NaSmP$_2$S$_6$ in No. 14; r²SCAN0 (remark: 4f levels left out); calculated band gap: 4.76 eV
BaV2O5(SeO3) in Pnma, on the r2SCAN structure; HSE06 hybrid DFT; calculated band gap: 3.25 eV; vs measured: band gap 2.13 eV (powder, UV-vis diffuse reflectance)